* wurtzite silicon carbide, under uniaxial strain of +1.2% in the [0001] direction: DFT (PBEsol) (remark: without LO-TO splitting) ω_max(Γ) 807 1/cm [measured: unstrained SiC (3-layer polytype, F-43m): highest zone-centre phonon 795 cm⁻¹ (Raman)]